First-principles data

Calculations on LaGeAl in P-6m2 with WC yield a volume per atom of 23.0 Å^3/atom. In the lab, LaGeAl (I41md) shows a volume of 23.23 Å³/atom (diffraction).

Calculations on BeS (beryllium monosulfide) in P4_2/mnm (+4.5% biaxial strain in the (001) plane) with DFT (PBEsol) yield a volume per atom of 16.0 Å^3/atom.